DFT results

Crystal & Symmetry & Case & Method & Remark & Result & experimental value \\
\hline
Zr$_3$Al$_2$ & No. 136 & - & vdW-DF2 & doubtful: it includes the strain energy of another functional's geometry & heat of formation -0.40 eV/atom & formation enthalpy = -245 kJ/mol (tetragonal Al2Zr3 type (tP20), 298 K, solution calorimetry in liquid Al) \\
Nb$_2$Co$_3$Al & No. 194 & - & DFT-PBEsol & - & heat of formation -0.33 eV/atom & - \\
TiSnPtSe$_6$ & No. 149 & - & r²SCAN+rVV10 & - & hole effective mass (harmonic mean over directions) 0.590 m_0 & - \\
TaNb$_6$C$_3$N$_4$ & No. 8 & N-site O (ON) (site 4 of 4), on 1 of 12 sublattice sites & DFT-r2SCAN & - & a-axis lattice constant 7.717 Å; b-axis lattice constant 2.997 Å; cell length c 13.48 Å; average distance from the dopant site to its 6 nearest neighbors 2.278 Å; relative change in volume per atom 0.032 % & - \\
CaGeO3 perovskite & Pnma & Te substituting for Ca, 1 in 8 & HISS+SOC & - & calculated maximum gap around the Fermi energy 2.997 eV; calculated energy gap between occupied and unoccupied states 1.302 eV & - \\
La$_2$NiTiO$_6$ & No. 14 & - & optPBE-vdW & doubtful & hole effective mass (harmonic mean over directions) 0.997 m_0 & - \\
GeSi2 & P63/mmc & neutral Ge vacancy, 36-atom cell, Si-rich & DFT-r2SCAN & - & E$_{form}$ 2.90 eV & - \\
RaAs$_2$O$_6$(10$\bar{1}$1) surface & No. 162 & 10.4 Å thick film & DFT-HSE06 & - & calculated band-gap energy 4.82 eV & - \\
HfPt2NiSi4 & Pm & Ag substituting for Pt (9-fold site), 1 in 8 & r²SCAN+SOC & doubtful: it includes the strain energy of another functional's geometry & ΔE$_{sub}$ 1.94 eV & - \\
MgLaCuGa$_2$ & No. 119 & Mg-site Au (AuMg), on 1 of 5 sublattice sites & DFT-PBEsol & - & ΔE$_{sub}$ -0.77 eV & - \\
CuAl2-type AgIn$_2$ & - & In-site Ti (TiIn), on 1 of 16 sublattice sites & DFT-HSE06 & doubtful: the cell isn't fully relaxed & ΔE$_{sub}$ 0.65 eV & - \\
CoTeI & No. 11 & - & DFT-HSE06 & doubtful: it includes the strain energy of another functional's geometry & heat of formation -0.27 eV/atom & - \\
La4Bi2AsN2 & C2/m & (010) surface, 6.2 Å film & DFT-r2SCAN & - & average nearest-neighbor distance ⟨d$_{NN}$⟩ 2.497 Å; film thickness (nucleus to nucleus) 4.570 Å; shortest interatomic distance 2.066 Å & - \\
Ca$_3$RhIn$_3$Ge$_2$ & - & slab cut parallel to the (10$\bar{1}$0) plane, ca. 13 Å thick, in the ordered crystal's own setting, outermost Ca sites occupied by Ba & DFT-PBEsol & - & WF 2.35 eV & - \\
manganese silver nitride (Mn3AgN) & P-4m2, No. 115 & - & DFT-PBEsol & - & N(E) within ~0.4 eV of E$_F$ 0.827 states/eV per atom; max. atomic spin moment m$_s$ 2.645 μ_B & Mn3AgN (Pm-3m): ordered moment = 3.1 μB (powder, for Mn, 4.2 K, neutron diffraction) \\
UPbO$_4$ & No. 57 & O-site S (SO) (2-fold site), x_S = 3.12% & DFT-HSE06 & - & a-axis lattice constant 5.673 Å; b-axis lattice constant 8.126 Å; cell length c 8.237 Å; average distance from the dopant site to its 2 nearest neighbors 2.653 Å; relative change in volume per atom 3.246 % & - \\
SrMoF6 & I4/m & (110) surface, 13.0 Å film & DFT-r2SCAN & doubtful: it includes the strain energy of another functional's geometry & surface energy γ 0.16 J/m² & - \\
YLu$_2$AlLa$_{12}$O$_4$ & No. 25 & - & DFT-PBEsol & - & cell volume per atom 25.8 A^3/atom & - \\
BaSc$_2$S$_3$(11$\bar{2}$0) surface & No. 164 & 3.8 Å thick film & r²SCAN+SOC & - & calculated band-gap energy 0.00 eV & - \\
IrPt(100) surface & No. 129 & 8.2 Å thick film & vdW-DF & - & N(E) within ~0.2 eV of E$_F$ 1.558 states/eV per atom & - \\
Nb$_3$Mo$_5$CN$_7$ & No. 6 & neutral Nb antisite on the Mo site (NbMo) (site 2 of 5), 32-atom simulation cell, with respect to the elemental phases & SevenNet-0 (machine-learned potential) & - & E$_{form}$ -1.00 eV & - \\
LaNiAgSi$_2$ & No. 129 & - & DFT-r2SCAN & - & heat of formation -0.65 eV/atom & - \\
Rh$_2$Pt(100) surface & No. 139 & 6.8 Å thick film & DFT-r2SCAN & - & average nearest-neighbor distance ⟨d$_{NN}$⟩ 2.588 Å; film thickness (nucleus to nucleus) 5.213 Å; shortest interatomic distance 2.570 Å & - \\
Sc$_5$AlN$_6$ & No. 164 & - & DFT-r2SCAN & - & a-axis lattice constant 3.135 Å; cell length c 15.31 Å & - \\
CaCuBN & P4/nmm & - & DFT-HSE06 & - & N(E) within ~0.4 eV of E$_F$ 0.224 states/eV per atom & - \\
beta-H$_2$CoO$_2$ & - & isolated sheet, 1 ML & r²SCAN+rVV10 & - & heat of formation -0.97 eV/atom & - \\
K$_4$Mg$_4$As$_2$BiSb & No. 107 & - & DFT-HSE06 & doubtful & hole effective mass (harmonic mean over directions) 0.527 m_0 & - \\
hexagonal LiO & P63/mmc & - & DFT (LDA) & - & calculated maximum gap around the Fermi energy 2.042 eV; calculated energy gap between occupied and unoccupied states 2.042 eV & optical gap = 3.0 eV (powder, 295 K, UV/Vis diffuse reflectance) \\
SrGaAlSe4 (strontium gallium aluminum selenide) & P4/nbm, no. 125 & (101)-oriented surface, 7.2 Å slab & PBEsol+D3 & - & conduction band minimum below the vacuum level 3.49 eV & - \\
KScIn$_2$Br$_6$ & No. 146 & neutral In vacancy (VIn) (site 1 of 2), 30-atom simulation cell, with respect to the elemental phases & MS0 & doubtful: it includes the strain energy of another functional's geometry & E$_{form}$ 1.08 eV & - \\
Hf$_4$C$_2$SbAs(11$\bar{2}$0) surface & No. 187 & 8.4 Å thick film & MVS & - & WF 3.93 eV & - \\
francium thorium iodide (Fr2ThI6) & P-3m1, No. 164 & - & PET-MAD-S 1.6 (machine-learned potential) & - & heat of formation -1.80 eV/atom & - \\